At the HSE06 level, a (010) slab of Sc$_6$Sb$_5$Te in C2/m, monoclinic (6.2 Å slab) shows a calculated band gap of 0.00 eV.
At the HSE06 level, a (10-10) slab of ZrTiN$_2$ in P-3m1, trigonal (3.6 Å slab) shows a calculated band gap of 0.00 eV.
At the HSE06 level, a (110) slab of Zr$_4$TiC$_5$ in I4/mmm, tetragonal (6.9 Å slab) shows a calculated band gap of 0.00 eV.
According to HSE06, Ga$_2$GeTe in I-42d, tetragonal has a calculated band gap of 0.97 eV.
According to GGA-PBEsol, BiSb3S6 in P21/m has a calculated band gap of 0.55 eV.
According to r²SCAN, a (001)-oriented slab of BaMgAg (~9 Å thick, indexed on the ordered crystal's axes, outermost Ba replaced by Ca) has a calculated band gap of 0.00 eV.
At the HSE06 level, the (100) surface of Ti2NbGe2 in P4/mbm (10.2 Å film) shows a calculated band gap of 0.00 eV.
At the GGA-PBEsol level, a (11-20) slab of IrPd$_5$ in P-6m2, hexagonal (8.2 Å slab) shows a calculated band gap of 0.00 eV.
According to GGA-PBEsol, Ca6SeTe5 in C2/m has a calculated band gap of 1.38 eV.
At the HSE12 level, InGaAlAsSb$_2$ in P1, triclinic shows a calculated band gap of 1.28 eV.
According to HISS, a (001) slab of ScAsSe in Pnma, orthorhombic (9.0 Å slab) has a calculated band gap of 0.85 eV.
At the HLE16 level, Ga5NP3As in R3m shows a calculated band gap of 0.00 eV.
According to HSE06, Ca$_{12}$Sn$_3$SiO$_4$ in Im-3m, cubic has a calculated band gap of 0.43 eV.
According to r²SCAN, BeHgZnS$_3$ in Imm2, orthorhombic has a calculated band gap of 1.71 eV.
At the HSE06 level, a (110) slab of Ti$_6$C$_3$N$_2$ in C2/m, monoclinic (4.3 Å slab) shows a calculated band gap of 0.00 eV.
At the rVV10 level, a nanosheet of GeO (germanium monoxide) in Pmn2$_1$, orthorhombic (1L nanosheet) shows a calculated band gap of 2.93 eV.
According to HSE06, a (11-20) slab of NaAcPo$_2$ in R-3m, rhombohedral (7.2 Å slab) has a calculated band gap of 1.33 eV.
According to sX-LDA, a (110) slab of Sc$_2$SbTe in P4/mmm, tetragonal (14.5 Å slab) has a calculated band gap of 0.00 eV.
According to r²SCAN+D3(BJ), a (11-20) slab of Mg$_2$Pd$_3$Sb in P-3m1, trigonal (6.8 Å slab) has a calculated band gap of 0.00 eV.
According to r²SCAN+rVV10, a (10-10) slab of IrF$_3$ (iridium trifluoride) in R-3c, rhombohedral (5.7 Å slab) has a calculated band gap of 0.62 eV.
At the HSE06 level, Cs2AgVS4 in Fddd shows a calculated band gap of 2.46 eV.
According to HSEsol, a (001) slab of Rh$_8$Sn in I4/mmm, tetragonal (3.8 Å slab) has a calculated band gap of 0.00 eV.
According to HISS, a (100) slab of In$_2$Ga$_2$BAs$_5$ in I-4m2, tetragonal (5.9 Å slab) (remark: doubtful: so small a gap may close between the k-points) has a calculated band gap of 0.02 eV.
At the AM05 level, RuAl$_2$ in I4/mmm, tetragonal shows a calculated band gap of 0.00 eV. In experiments on RuAl2 (Fddd), the band gap is 0.3 eV (polycrystal, 95% dense, Arrhenius fit of resistivity above 500 K).
According to HSE03+SOC, the (11-20) surface of WMo2CrN4 in P-6m2 (5.6 Å film) has a calculated band gap of 0.00 eV.
According to LDA, the (110) surface of Cs3IrH6 in Fm-3m (9.5 Å film) has a calculated band gap of 1.44 eV.
At the B1WC level, YInSe$_3$ in Cm, monoclinic shows a calculated band gap of 1.37 eV.
According to revPBE0, MgTa$_2$Se$_2$S$_2$ in Pnnm, orthorhombic has a calculated band gap of 1.41 eV.
At the HSE06 level, the (110) surface of Mg2FeGa3 in Cmcm (9.0 Å film) shows a calculated band gap of 0.00 eV.
At the sX-LDA level, a (100) slab of Sr$_2$InSn in P2$_1$/m, monoclinic (18.7 Å slab) shows a calculated band gap of 0.00 eV.
At the HSE06 level, TiRuCoAl in F-43m, cubic shows a calculated band gap of 0.80 eV.
According to GGA-PBEsol, the (0001) surface of Pt4Ag in R-3m (11.6 Å film) has a calculated band gap of 0.00 eV.